First-principles data

Q: What does GGA-PBEsol give for zinc-blende gallium nitride?
A: The volume per atom is 11.4 Å^3/atom.
In the lab, GaN (P63mc) shows a volume of 11.52 Å³/atom (diffraction).

Task: estimate the MACE-MPA-0 (machine-learned potential) result for monoclinic NbHfO₄ (Pc, #7).
Answer: wavenumber of the lowest-lying optical phonon at the Brillouin zone centre (negative if imaginary) 88.06 1/cm